Task: estimate the GGA-PBEsol result for cubic SrF2 (at 15 GPa) (remark: doubtful).
Answer: m_h* (harmonic average over directions) 2.875 mₑ

Task: estimate the HSE06@PBE result for InAlPAs in Pmm2 (-1.5% biaxial strain in the (001) plane).
Answer: computed direct band gap 1.861 eV

Task: estimate the LDA result for LiMg2Ag3 in P-3m1.
Answer: bulk modulus B_0 74 GPa

Q: What does GGA-PBE give for Al3P2Sb in I-4m2, tetragonal (with the lattice vectors of Ga3P2Sb) (remark: doubtful)?
A: The m_h* (harmonic average over directions) is 0.263 mₑ.

Task: estimate the GGA-PBEsol result for rock-salt ScS.
Answer: 300 K electron mean free path 3.131 nm

Q: What does GGA-PBEsol give for fcc La in Fm-3m (remark: doubtful)?
A: The near-Fermi-level density of states (DOS, window half-width ≈ 0.2 eV) is 2.032 states/eV per atom and the average Fermi velocity is 3.895 10⁵ m/s.

Q: What does GGA-PBEsol give for NbN in I4_1md, tetragonal?
A: The bulk modulus B_0 is 339 GPa.
In experiments on NbN (hexagonal epsilon-NbN, P63/mmc), the bulk modulus is 373.3 GPa (ceramic, 300 K, ultrasonic interferometry).

Task: estimate the GGA-PBEsol result for Rb3NaBr4 in Pm-3m.
Answer: m_h* (harmonic average over directions) 1.237 mₑ, Voigt–Reuss–Hill shear modulus 7.53 GPa, modulus of elasticity (Hill average) 19.37 GPa, highest phonon frequency at q = 0 for the cell used in the calculation 108.8 cm⁻¹, Hill-averaged Poisson ratio 0.287 and polycrystalline P-wave velocity 2.753 km/s

Q: What does HSE06@PBE give for α-Mg3Sb2 (-1.5% [11-20] uniaxial strain, lateral dimensions fixed)?
A: The computed band gap is 0.6 eV.
In experiments on unstrained Mg3Sb2 (hexagonal, P-3m1), the band gap is 0.82 eV.

Task: estimate the GW (G0W0 from PBE) result for LiI in Fm-3m, cubic.
Answer: computed direct band gap 5.957 eV
When LiI (Fm-3m) is measured, the band gap is 6.1 eV (rock salt, mostly low-temperature values).

Q: What does r²SCAN give for SiSn in Imm2?
A: The V/N is 29 Å3/atom.

Q: What does PBE+D3(BJ) give for white tin (Sn) (remark: without LO-TO splitting)?
A: The highest phonon wavenumber at q = 0 (without LO–TO splitting) is 129 cm⁻¹.
In experiments on it, the highest zone-centre phonon is 125.1 cm⁻¹ (beta-Sn, body-centred tetragonal, 300 K, Raman scattering).

Task: estimate the r²SCAN result for half-Heusler LiZnP (at 4 GPa).
Answer: m_h* (harmonic average over directions) 0.247 mₑ

Q: What does GGA-PBEsol give for wurtzite ZnS in P63mc (-2% biaxial strain in the (11-20) plane)?
A: The bulk modulus B_0 is 87 GPa.
Experiment gives unstrained ZnS (P63mc) a bulk modulus of 76 GPa (single crystal).

Task: estimate the SevenNet-0 (machine-learned potential) result for AuBaAs in P-6m2, hexagonal.
Answer: bulk modulus B_0 47 GPa

Q: What does r²SCAN give for rock-salt InN in Fm-3m, cubic?
A: The V/N is 13 Å3/atom.
In experiments on InN (P63mc), the volume is 15.39 Å³/atom (diffraction).